## Hg2Mg3S2Te3 (Imm2)
PET-MAD-S 1.6 (machine-learned potential) results
volume per atom: 30 Å³ per atom

## InAlGa2As4 (I-4)
DFT (LDA) results
volume per atom: 23 Å³ per atom

## CaPbSO6 (P312)
DFT-r2SCAN results
remark: without LO-TO splitting
highest Γ-point phonon frequency: 713 1/cm

## Cd4SSeTe2 (P-42m)
PBEsol+D3 results
volume per atom: 29 Å³ per atom

## AgPd3Ta2 (P4mm)
BEEF-vdW results
volume per atom: 17 Å³ per atom

## MgRhSb (F-43m)
DFT (LDA) results
computed energy gap: 0.0 eV

## SnTi3 (Pm-3m), ε_[111] = +1%, uniaxial
rSCAN results
remark: doubtful
average electron speed at the Fermi level: 1.875 10⁵ m/s

## InMgSc2 (P4/mmm)
DFT-r2SCAN results
D(E) averaged from about 0.2 eV below to about 0.2 eV above EF: 0.795 states/eV per atom
average electron speed at the Fermi level: 2.828 10⁵ m/s
polarization-averaged intraband plasma energy: 3.425 eV
free-carrier plasma energy in the ab plane: 3.678 eV
Drude plasma energy ħω_p along the c axis: 2.852 eV
product of resistivity and electron mean free path, averaged over directions: 17.39 10⁻¹⁶ Ω m²

## Ga4NP2Sb (Pmm2)
DFT-r2SCAN results
volume per atom: 20 Å³ per atom

## NaSe2Ti (I-4m2)
DFT-HSE06 results
volume per atom: 26 Å³ per atom

## AlFeRe2 (Pmmm)
DFT-HSE06 results
remark: doubtful
volume per atom: 14 Å³ per atom

## MgS2Te2Zn3 (R3m)
DFT-HSE06 results
volume per atom: 25 Å³ per atom

## Zr2TeSe6 (C2/m)
rVV10 results
volume per atom: 28 Å³ per atom

## bismuth orthophosphate (Cmcm), at p = 2 GPa
DFT-PBEsol results
static dielectric constant κ: 33

## ordered RbBr0.75I0.25 (Cmmm)
DFT-PBEsol results
volume per atom: 42 Å³ per atom

## ZrHf2B6 (P6/mmm)
DFT-PBEsol results
D(E) averaged from about 0.2 eV below to about 0.2 eV above EF: 0.083 states/eV per atom
G_VRH: 253.0 GPa
E_VRH: 573.6 GPa
C11: 613.9 GPa
C12: 64.69 GPa
C13: 131.1 GPa

## BeBrCl2Cs (Cc), +2.4% strain along [100], no Poisson relaxation
DFT-r2SCAN results
computed energy gap: 5.8 eV

## Al2Se4Te (I4/m)
SOGGA results
lowest zone-center optical phonon frequency (negative if imaginary): 93.42 1/cm
⟨ε∞⟩: 10.26
n∞ (orientational average): 3.203
optical anisotropy Δn (ne − no): -0.721

## Al6MoNb (Cmmm)
DFT (LDA) results
ΔHf: -0.4 eV atom⁻¹

## Ba2O6TiZr (Amm2)
SevenNet-l3i5 (machine-learned potential) results
volume per atom: 15 Å³ per atom

## CV2 (P-3m1), +1.2% uniaxial strain along [11-20]
DFT-PBEsol results
volume per atom: 11 Å³ per atom
lab value: unstrained CV2 (Pbcn): volume 10.99 Å³/atom (diffraction)

## CdLi2Se3SnTe (Cm)
DFT-PBEsol results
G_VRH: 12.12 GPa
E_VRH: 32.32 GPa
frequency of the highest optical mode at Γ in the computed cell: 360.5 1/cm
alloy formation enthalpy from the I-42m parent compounds Li2CdSnTe4 and Li2CdSnSe4: 4.059 meV/atom
Poisson's ratio (Hill): 0.334
longitudinal sound velocity vl (polycrystalline): 3.218 km/s

## Cu2Al2SeS3 (C2)
rev-vdW-DF2 results
remark: doubtful: it includes the strain energy of another functional's geometry
alloy formation enthalpy from the I-42d parent compounds CuAlSe2 and CuAlS2: 5.370 meV/atom

## As2GeO8Sr (C2/m), at the lattice parameters of BaGeAs2O8
mTASK results
computed energy gap: 5.0 eV

## Pt2RhSc (P4/mmm), +2% strain along [100], no Poisson relaxation
DFT-r2SCAN results
mean nearest-neighbor separation: 2.801 Å
minimum first-shell coordination distance d_min of Pt: 2.801 Å
longest Pt bond length in the first coordination shell: 2.829 Å

## In2O5Sr2 (I-42m)
DFT-HSE06 results
remark: doubtful: it includes the strain energy of another functional's geometry
ΔHf: -2.1 eV atom⁻¹

## AgAlZr2 (Pmm2), at the lattice parameters of Zr2AgIn
DFT-HSE06 results
computed energy gap: 0.0 eV

## GeN2SiV4 (P-6m2)
DFT-PBEsol results
volume per atom: 11 Å³ per atom

## zincblende cadmium(II) sulfide (F-43m)
DFT-HSE06 results
ΔHf: -0.8 eV atom⁻¹
lab value: formation enthalpy -0.7651 eV/atom (powder, 298 K, oxide melt drop solution calorimetry)

## IrPt (Pm-3m)
DFT (LDA) results
ΔHf: 0.4 eV atom⁻¹

## AlC2Mo2V (P6_3/mmc), at the lattice parameters of TiMo2AlC2
DFT-PBEsol results
phonon-limited basal-plane resistivity at 300 K: 23.65 uOhm cm
ρph(300 K) along c: 86.32 uOhm cm
e-ph coupling constant: 0.571
electron mean free path (EMFP) at 300 K: 3.760 nm

## silicon(IV) oxide (C222_1), ε_[001] = +1.5%, uniaxial
DFT-HSE06 results
computed energy gap: 7.4 eV
lab value: unstrained SiO2 (quartz, P3121): band gap 9.0 eV (approximate)